Computed values

HfVCo2Si2 (space group Pmc21) was studied in TPSS, where its density of states within about 0.4 eV of the Fermi energy equals 0.725 states/eV per atom. α-quartz BeF2 (space group P3121) (+1.5% biaxial strain in the (0001) plane, other dimensions held) was studied in DFT-PBEsol, where its average nearest-neighbor distance ⟨d_NN⟩ equals 1.554 Å, its min. Be–1NN distance equals 1.554 Å and its longest Be–neighbour distance in the first coordination sphere equals 1.557 Å. monoclinic SnWSe4 (space group No. 10) (1 GPa) was studied in optB88-vdW, where its volume equals 24.5 Å³/atom. Within DFT-PBEsol, orthorhombic HfVSiGe (space group No. 25) is found to have a longest Hf–neighbour distance in the first coordination sphere of 2.976 Å. Within PET-OMAD-S (machine-learned potential), monoclinic Ge3SiO8 (space group No. 3) (under biaxial strain of -2.25% in the (100) plane) is found to have a volume of 8.6 Å³/atom. tetragonal LaTiAl2O6 (space group No. 121) was studied in DFT-PBE, where its enthalpy of formation equals -2.94 eV/atom. Within DFT-PBEsol, RhPtAl2 (space group P4/mmm) is found to have an enthalpy of formation of -1.01 eV/atom. Within MACE-MPA-0 (machine-learned potential), LiBSe2 (space group R3m) (remark: without LO-TO splitting) is found to have an ω_max(Γ) of 664 1/cm. monoclinic InGa2AlP4 (space group No. 8) was studied in revPBE, where its calculated lowest direct band-gap energy E_dir equals 1.417 eV. In3P2As (space group P63mc) was studied in MACE-MPA-0+D3(BJ) (machine-learned potential), where its compression modulus equals 65 GPa. monoclinic Mo2SiGe3 (space group No. 6) (10 GPa) was studied in PW91, where its density of states within about 0.4 eV of the Fermi energy equals 0.132 states/eV per atom. Within DFT (LDA), rhombohedral antimony arsenide (space group No. 160) is found to have a density of states within about 0.2 eV of the Fermi energy of 0.074 states/eV per atom. Within DFT-r2SCAN, cubic PbAl2SnO6 (space group No. 225) (using the PbTi2SnO6 cell parameters) is found to have a density of states within about 0.2 eV of the Fermi energy of 0.694 states/eV per atom. Within DFT-r2SCAN, monoclinic Ga5AlP3As3 (space group No. 8) (remark: doubtful: it includes the strain energy of another functional's geometry) is found to have an enthalpy of formation of -0.51 eV/atom. Within DFT-PBE, trigonal Fe5CoSe6 (space group No. 164) is found to have a density of states within about 0.4 eV of the Fermi energy of 1.105 states/eV per atom, a spin polarisation in the vicinity of the Fermi level of -43.33 % and a maximum local spin moment of 2.401 Bohr magnetons. rhombohedral InGaN2 (space group No. 166) was studied in DFT-PBE, where its volumetric mass density equals 7.744 g cm⁻³, its average nearest-neighbor distance ⟨d_NN⟩ equals 2.217 Å, its unit-cell edge length a equals 3.178 Å, its lattice parameter c equals 15.64 Å and its ⟨d⟩ from the Ga site to its 6 NNs equals 2.182 Å. Within DFT-r2SCAN, SnSi11 (space group C222) is found to have a unit-cell edge length a of 2.717 Å, a cell length b of 6.855 Å, a lattice parameter c of 21.01 Å, a volumetric mass density of 3.630 g cm⁻³, an average nearest-neighbor distance ⟨d_NN⟩ of 2.494 Å and a min. Sn–1NN distance of 2.717 Å. hexagonal In2GaAlO6 (space group No. 187) was studied in DFT-PBE, where its volume equals 11.7 Å³/atom. Within DFT-PBE, a two-dimensional structure of InSbSeTe2 is found to have a softest optical mode frequency at q = 0 (negative if unstable) of 32.10 1/cm. Cd2SeTe (space group R-3m) was studied in DFT-PBE, where its volumetric mass density equals 6.900 g cm⁻³, its average nearest-neighbor distance ⟨d_NN⟩ equals 2.928 Å, its unit-cell edge length a equals 4.161 Å, its lattice parameter c equals 20.77 Å and its ⟨d⟩ from the Cd site to its 6 NNs equals 2.963 Å. Within DFT (LDA), tetragonal Mg2PdZn (space group No. 123) (-1% uniaxial deformation along [110]) is found to have a density of states within about 0.2 eV of the Fermi energy of 0.296 states/eV per atom, an E_strained − E_unstrained of 0.697 meV per atom and a uniaxial stress (+ tensile, − compressive) of -1.197 GPa. A two-dimensional structure of BiSbBr6 was studied in DFT-PBEsol, where its conduction band minimum below the vacuum level equals 4.20 eV. Within DFT-PBE, tetragonal Si3C2Sn (space group No. 119) (10 GPa) is found to have a calculated bandgap of 0.00 eV. Ga6AsN5 (space group P31m) was studied in DFT-PBEsol, where its calculated lowest direct band-gap energy E_dir equals 0.991 eV. Within WC, CoPdGe (space group P4/nmm) is found to have a density of states within about 0.2 eV of the Fermi energy of 0.981 states/eV per atom, a spin polarisation in the vicinity of the Fermi level of -55.74 % and a maximum local spin moment of 0.485 Bohr magnetons. diamond-cubic germanium (space group No. 227) was studied in DFT-PBE, where its empirical Vickers hardness estimate equals 6.599 GPa, its polycrystalline longitudinal elastic wave velocity v_l equals 4.816 km s⁻¹, its polycrystalline shear wave velocity equals 2.940 km s⁻¹ and its θ_D^el equals 335.8 K. When Ge (Fd-3m) is measured, the microindentation hardness is 7.8 GPa, the longitudinal speed of sound is 5.32 km/s, the transverse speed of sound is 3.1 km/s (293 K) and the Debye temperature is 366 K (calorimetric, low-temperature limit). CsCl-type rubidium bromide was studied in DFT-PBEsol, where its mean electronic dielectric constant ε_∞ equals 3.002, its orientationally averaged refractive index in the long-wavelength limit equals 1.733 and its signed birefringence (n_ε − n_ω) equals 0.000. Experimentally, RbBr (NaCl structure, Fm-3m) has a refractive index of 1.5528 (at 589 nm, 298 K). Experimentally, RbBr (phase not stated) has an electronic permittivity of 2.34 (4 K). La5Sn3 (space group P63/mcm) was studied in DFT (LDA), where its density of states within about 0.4 eV of the Fermi energy equals 1.050 states/eV per atom. Within DFT-PBEsol, tetragonal La2Pd2Pb (space group No. 127) is found to have a volume of 24.3 Å³/atom. Experiment gives it a volume of 24.87 Å³/atom (diffraction). Within DFT-PBEsol, rhombohedral lithium tantalate (space group No. 167) (-1.5% uniaxial deformation along [1-100]) is found to have a calculated lowest direct band-gap energy E_dir of 3.330 eV. In the lab, unstrained LiTaO3 (R3c) shows a smallest direct gap of 4.9 eV (298 K). cubic perovskite barium zirconate (+2.4% uniaxial deformation along [001]) was studied in GW (G0W0@LDA), where its calculated lowest direct band-gap energy E_dir equals 5.024 eV. Measurements on unstrained BaZrO3 (cubic perovskite, Pm-3m) find a smallest direct gap of 5.3 eV (Gamma-Gamma). cubic MgIn3 (space group No. 221) (using the NaIn3 cell parameters) was studied in r²SCAN+D3(BJ) (remark: doubtful), where its average v_F equals 13.54 10⁵ m/s.